Simulation summary

According to r2SCAN-L, Ir$_{2}$CoAl$_{3}$ in P4/mmm, no. 123 has a DOS within ~0.4 eV of E$_{F}$ of 0.225 states/eV per atom, a spin polarisation of the electronic states near the Fermi level of 30.22 % and a largest atomic spin magnetic moment of 0.553 Bohr magnetons.
At the vdW-DF3-opt1 level, a (100)-oriented Ba$_{3}$Au$_{4}$ surface in Immm, no. 71 (10.9 Å thick film) (remark: doubtful: it includes the strain energy of another functional's geometry) shows a surface formation energy of 0.77 J m-2.
At the PBE0@PBE level, a (10$\bar{1}$0)-oriented hexagonal CdTe surface (7.9 Å thick film) shows a theoretical bandgap energy of 2.77 eV. As measured, CdTe (P63mc) has a band gap of 1.47 eV (film, UV-Vis absorption).
According to HSE06, Ti$_{4}$CoNi$_{3}$ in Amm2, no. 38 (remark: doubtful: it includes the strain energy of another functional's geometry) has a ΔH$_{f}$ of -0.30 eV/atom.
At the r2SCAN level, a (001)-oriented Bi$_{5}$Se$_{8}$ surface in F$\bar{4}$3m, no. 216 (11.9 Å thick film) shows a DOS within ~0.2 eV of E$_{F}$ of 0.394 states/eV per atom.
According to vdW-DF3-opt2, a (010)-oriented Zr$_{2}$CoGa surface in P2$_{1}$/m, no. 11 (5.6 Å thick film) has a DOS within ~0.2 eV of E$_{F}$ of 1.075 states/eV per atom.
According to SevenNet-l3i5 (machine-learned potential), a Mg substitutional on Al (Mg$_\text{Al}$) (next to 4 As) in ordered In$_{0.6}$Al$_{0.4}$As$_{0.8}$Sb$_{0.2}$ in C2, no. 5 (substituted fraction x = 1/6) has an energy of substitution of -0.31 eV.
According to MS1, a sheet of UNI in P4/nmm (1 layer) (remark: doubtful: it includes the strain energy of another functional's geometry) has a ΔH$_{f}$ of -1.21 eV/atom.
According to PBEsol, ScPtCuSn in F$\bar{4}$3m, no. 216 (remark: doubtful) has a n at 589 nm of 2.406.
According to optPBE-vdW, a neutral Ti-on-Al antisite in Ti3Mo3Al2 in R32 (32-atom cell, from the pure elements) (remark: doubtful: it includes the strain energy of another functional's geometry) has an energy of formation of 0.74 eV.
According to PBEsol, MgBeCd2Te4 in Cm has a K$_{0}$ of 43 GPa.
According to r2SCAN, a neutral Al vacancy (V_Al) (site 4 of 4) in NbMoAg₂Al₄ intermetallic in Pmm2 (32 atoms per supercell) has a DOS within ~0.4 eV of E$_{F}$ of 0.686 states/eV per atom.
According to PBEsol, the (11-20) surface of CoAuIn in P3m1 (8.9 Å film) has a surface formation energy of 0.85 J m-2.
According to PBEsol, a Nb substitutional on Te (Nb$_\text{Te}$) (site 2 of 2) in Ag$_{2}$Te$_{2}$O$_{7}$ in Imma, no. 74 (substituted fraction x = 1/8) has an energy of substitution of -6.25 eV.
At the PBEsol level, a (010)-oriented YNb$_{2}$O$_{6}$ surface in C2/m, no. 12 (3.8 Å thick film) shows an E$_{vac}$ − E$_{F}$ of 3.75 eV.
At the r2SCAN level, KNa$_{2}$YI$_{6}$ in R3, no. 146 shows a cell length a of 8.064 angstrom and a c lattice constant of 22.25 angstrom.
According to HSE06, a (010)-oriented BiSO$_{3}$F surface in P2$_{1}$/m, no. 11 (7.1 Å thick film) has a theoretical bandgap energy of 4.41 eV.
At the SCAN+rVV10 level, a (10$\bar{1}$0)-oriented YScPt surface in P$\bar{6}$2m, no. 189 (18.3 Å thick film) shows a DOS within ~0.2 eV of E$_{F}$ of 1.072 states/eV per atom.
At the r2SCAN0 level, ordered BaAgAs$_{0.5}$Sb$_{0.5}$ in P$\bar{6}$m2, no. 187 shows a theoretical highest occupied to lowest unoccupied eigenvalue gap of 1.240 eV.
According to r2SCAN, Mn5Si3-type Ti$_{5}$Si$_{3}$ has a cell length a of 7.445 angstrom and a c lattice constant of 5.113 angstrom. As measured, it has a = 7.444 Å (hexagonal).
At the HSE12s level, a slab model of the (110) surface of Ta$_{3}$Ag$_{2}$ (thickness ≈ 7 Å, Cu substituted for the outermost Ag) shows a DOS within ~0.2 eV of E$_{F}$ of 0.536 states/eV per atom.
According to PET-OMat-S (machine-learned potential), Co$_{3}$CuAl$_{2}$ in P4mm, no. 99 (remark: without LO-TO splitting) has a top zone-centre optical mode of 331 1/cm.
According to MS0, a Sn substitutional on Ga (Sn$_\text{Ga}$) in Mo$_{2}$GaC MAX phase (substituted fraction x = 1/8) has a DOS within ~0.4 eV of E$_{F}$ of 0.567 states/eV per atom.
At the PBEsol level, a (100) film of SrAu2Al2 (about 9 Å thick (on the ordered crystal's own axes)) shows a cell length a of 4.312 angstrom, a b-axis length of 11.31 angstrom, a mean nearest-neighbour distance of 2.691 angstrom and a vertical distance between the top and bottom atoms of 6.323 angstrom.